First-principles data

monoclinic TiNb₅C₄ (space group C2/m) was studied in r2SCAN meta-GGA, where its 300 K resistivity of 8-nm-wide square nanowires from r2SCAN, corrected for spin-orbit interaction where applicable equals 42.9 uOhm cm, its r2SCAN Drude scattering time τ of electrons at 300 K, including any SOC correction equals 12.9 fs, its phonon-limited resistivity at 77 K from the Ziman formula (r2SCAN, including any spin-orbit correction) equals 4.36 uOhm cm, its plasma frequency (r2SCAN, with any SOC correction) equals 3.08 eV, its temperature coefficient of the phonon-limited resistivity at 300 K (r2SCAN, with any spin-orbit correction) equals 0.427 % per K and its ρ_max/ρ_min over crystal directions equals 2.71.
tetragonal Sc₄Ga₂O (space group I4/mmm) was studied in r2SCAN meta-GGA, where its 300 K resistivity of 8-nm-wide square nanowires from r2SCAN, corrected for spin-orbit interaction where applicable equals 111.8 uOhm cm, its electron mean free time in the Drude model at 300 K equals 31.5 fs, its phonon-limited resistivity at 77 K from the Ziman formula (r2SCAN, including any spin-orbit correction) equals 9.11 uOhm cm, its plasma energy ħω_p (r2SCAN) equals 1.56 eV, its temperature coefficient of the phonon-limited resistivity at 300 K (r2SCAN, with any spin-orbit correction) equals 0.371 % per K and its ρ_max/ρ_min over directions (r2SCAN, SOC-corrected where applicable) equals 1.31.
tetragonal BaAg₈Al₄ (space group I4/mmm) was studied in r2SCAN meta-GGA, where its formation energy per atom equals -0.14 eV atom⁻¹.
Within r2SCAN meta-GGA, the (10-10) surface of Tl6Si2O7 (space group P-3) is found to have a surface energy σ of 0.18 J/m^2.
Within full matrix elements in PBEsol, on HSE06's bands, 1T-PtS₂ is found to have an electron mobility μe (full matrix elements) of 390 cm²/Vs.
sulvanite-type Cu3VTe4 (space group P-43m) was studied in r2SCAN+rVV10, where its atomic volume equals 25.0 Å3/atom.
tetragonal SrZnBiH (space group P4/nmm) was studied in r2SCAN+rVV10, where its ρ equals 6.86 g/cm³, its decomposition energy (negative if stable) equals 82 meV atom⁻¹, its E_coh equals 2.68 eV atom⁻¹ and its Fermi-level density of states equals 0.03 per eV per atom.
Within r2SCAN meta-GGA, trigonal La₂Al₇ (space group P3̄m1) is found to have a plasma energy ħω_p (r2SCAN) of 3.87 eV, a r2SCAN resistivity of a square wire of width 8 nm at 300 K of 42.0 uOhm cm, a phonon-limited resistivity at 77 K from the Ziman formula (r2SCAN) of 3.80 uOhm cm, a Drude relaxation time at 300 K (r2SCAN) of 12.1 fs, a r2SCAN relative temperature coefficient of the electron-phonon resistivity, d(ln ρ)/dT, at 300 K of 0.374 % per K and a ρ_max/ρ_min over crystal directions of 2.01.
Within r2SCAN+rVV10, the (10-12) surface of Ni3Be2Si (space group P-3m1) (no spin) is found to have a WF of 5.16 eV.
Within anisotropic Eliashberg theory in r2SCAN, LiNiBe4 (space group F-43m) is found to have a Tc (anisotropic Eliashberg, r2SCAN, any SOC correction included) of 3.7 K.
cubic WSi (space group P2₁3) (spin-orbit: if heavy) was studied in Ziman's formula (on r2SCAN's electron-phonon coupling, with PBEsol's spin-orbit correction), where its temperature coefficient of the phonon-limited resistivity at 300 K (r2SCAN, with any spin-orbit correction) equals 0.358 % per K.
the (213̄1) hexagonal Y₃NiZn₃Ge₂ surface (space group P6̄2m) (spin polarization neglected) was studied in r2SCAN meta-GGA, where its surface energy σ equals 1.37 J/m^2.
rhombohedral AgAlGeO₄ (space group R3c) was studied in r2SCAN meta-GGA, where its max. k_t² equals 3.9 %, its highest longitudinal piezoelectric charge constant equals 5.8 pC/N, its largest e33 over all crystal orientations equals 0.43 C m⁻², its maximum effective transverse piezoelectric coefficient e31,f equals 0.29 C m⁻², its piezoelectric voltage coefficient g33 along the direction of its maximum equals 128.9 mV m/N and its maximum piezoelectric energy-harvesting FOM (e31,f)²/(ε_0ε_r) equals 2.3 GPa.
Within r2SCAN meta-GGA, WC-type MoC is found to have a 300 K resistivity of 8-nm-wide square nanowires from r2SCAN, corrected for spin-orbit interaction where applicable of 22.3 uOhm cm, a r2SCAN Drude scattering time τ of electrons at 300 K, including any SOC correction of 33.4 fs, a phonon-limited resistivity at 77 K from the Ziman formula (r2SCAN, including any spin-orbit correction) of 0.33 uOhm cm, a plasma frequency (r2SCAN, with any SOC correction) of 4.17 eV, a temperature coefficient of the phonon-limited resistivity at 300 K (r2SCAN, with any spin-orbit correction) of 0.543 % per K and a ρ_max/ρ_min over crystal directions of 1.30.
benitoite-type BaSi₄O₉ was studied in DD-r2SCANH with spin-orbit coupling, where its theoretical VBM–CBM gap equals 8.27 eV.
trigonal Co₃Al₂Si (space group P3̄m1) was studied in r2SCAN meta-GGA, where its bulk modulus equals 208 GPa.
triclinic Ni₅(SO₃)₄Br₂ (space group P1̄) was studied in r2SCAN+U, where its ρ equals 4.06 g/cm³ and its decomposition energy (negative if stable) equals 94 meV atom⁻¹.
the (101̄) monoclinic Ca₂MgIrO₆ surface (space group P2₁/c) was studied in r2SCAN meta-GGA, where its surface energy σ equals 1.36 J/m^2.
Within r2SCAN meta-GGA, hexagonal CaPd₂Au₃ (space group P6/mmm) is found to have a net magnetic moment μ of 0.00 μB/atom.
The (011) surface of NbICl3 (space group Immm) was studied in r2SCAN+rVV10, where its VBM depth below vacuum equals 6.47 eV.
monoclinic Li₄Co₃Ti₃Sb₂O₁₆ (space group Cm) was studied in r2SCAN+U+rVV10, where its shear modulus of elasticity equals 69 GPa and its Young's modulus equals 178 GPa.
Within r2SCAN meta-GGA, tetragonal CaCo₂Ge₂ (space group I4/mmm) is found to have a net magnetic moment μ of 0.00 μB/atom.
Within r2SCAN+rVV10, orthorhombic NaHgCl₃ (space group Pnma) is found to have an atomic volume of 25.9 Å3/atom.
monoclinic Zn₂NiSeO₆ (space group C2/c) was studied in HSE06 hybrid DFT (remark: without scattering by spins), where its lattice thermal conductivity along the a axis at 300 K from the Boltzmann transport equation with HSE06 equals 10.34 W/m-K, its phononic thermal conductivity κph parallel to the crystallographic b axis at 300 K from the BTE at the HSE06 level equals 13.46 W/m-K, its c-axis lattice thermal conductivity at 300 K from the Boltzmann transport equation with HSE06 equals 14.43 W/m-K, its average lattice thermal conductivity without isotope scattering at 300 K from the Boltzmann transport equation using HSE06 equals 12.95 W/m-K and its phonon thermal conductivity in the direction of highest conductivity at 300 K from HSE06 Boltzmann transport calculations equals 14.45 W/m-K.
orthorhombic La₃InO₆ (space group Cmc2₁) was studied in r2SCAN meta-GGA, where its formation energy per atom equals -3.22 eV atom⁻¹.
La2OSe2 (space group P21/c) was studied in HSE06 hybrid DFT, where its theoretical VBM–CBM gap equals 2.96 eV.
Within HSE06 hybrid DFT, CuRhSnS4 (space group Imma) is found to have a lattice thermal conductivity along the a axis at 300 K from the Boltzmann transport equation with HSE06 of 6.92 W/m-K, a phononic thermal conductivity κph parallel to the crystallographic b axis at 300 K from the BTE at the HSE06 level of 6.49 W/m-K, a c-axis lattice thermal conductivity at 300 K from the Boltzmann transport equation with HSE06 of 6.23 W/m-K, a cutoff MFP giving half of the total lattice thermal conductivity at 300 K by the BTE with the HSE06 hybrid functional of 96.8 nm, an average lattice thermal conductivity without isotope scattering at 300 K from the Boltzmann transport equation using HSE06 of 6.62 W/m-K and a proportion of heat-carrying phonon scattering due to 4-phonon interactions at 300 K (Peierls-Boltzmann equation, HSE06 hybrid functional) of 9.8 %.
monoclinic K₂PbIn₂O₆ (space group C2/m) was studied in r2SCAN meta-GGA, where its ρ equals 5.74 g/cm³, its decomposition energy (negative if stable) equals -11 meV atom⁻¹ and its E_coh equals 4.00 eV atom⁻¹.
trigonal ordered Cd₀.₂Zn₀.₈O (space group P3m1) was studied in r2SCAN meta-GGA, where its theoretical direct band gap equals 0.18 eV.
YRuGa2 (space group Pnma) was studied in DFT (PBEsol), where its bulk modulus equals 119 GPa.
monoclinic Sr₂ScRuO₆ (space group C2/m) was studied in r2SCAN meta-GGA, where its largest atom-resolved magnetic moment equals 1.54 μB, its magnetization equals 0.00 T and its energy of the lowest non-ferromagnetic order relative to the ferromagnetic state equals -63 meV per magnetic atom. Experimentally, Sr2ScRuO6 (P21/c) has an ordered moment of 1.97 μB (for Ru, 3 K, neutron powder diffraction).
Within r2SCAN meta-GGA, monoclinic Ca₂BeN₂ (space group C2/m) is found to have a ρ of 2.69 g/cm³, a decomposition energy (negative if stable) of 39 meV atom⁻¹ and an E_coh of 4.61 eV atom⁻¹.